{"compound": "Mg4Sn3", "space_group": "Immm, no. 71", "method": "HISS", "calculated band gap Eg [eV]": 0.00}
{"compound": "WRh3", "space_group": "I4/mmm", "method": "vdW-DF-cx", "D(E) averaged from about 0.2 eV below to about 0.2 eV above EF [states/eV per atom]": 0.711, "total energy with respect to the P63/mmc structure [meV/atom]": 47.83}
{"compound": "TlTeS", "space_group": "P21/c, no. 14", "method": "MVS", "remark": "doubtful: so small a gap may close between the k-points", "median photon energy hν for optical transitions [eV]": 3.357}
{"compound": "δ-AuSn", "space_group": "P63/mmc, no. 194", "method": "DFT (r2SCAN)", "E_f [eV per atom]": -0.13, "lab value": "formation enthalpy -30.5 kJ/mol (at 273 K, by metal solution calorimetry)"}